Calculated properties

## Mo2SSe2Te (P21/m), biaxially strained by +1.2% in the (001) plane
r²SCAN+D3(BJ) results
electron effective mass: 0.74 m_e

## Co (Fm-3m)
DFT (r2SCAN) results
magnetic moment: 1.84 μB/atom
lab value: saturation moment per atom 1.7 μB (fcc, approximate value)

## alpha-quartz SiO2 (P3221), +2.4% biaxial strain in the (10-10) plane
rigid-ion Morse (force field) results
volume: 13.2 Å³/atom
lab value: unstrained SiO2 (P3221): volume 12.56 Å³/atom (diffraction)

## LaNbO6Pb2 (Amm2), biaxially strained by +0.75% in the (001) plane
HSE06@PBE results
calculated band gap: 3.97 eV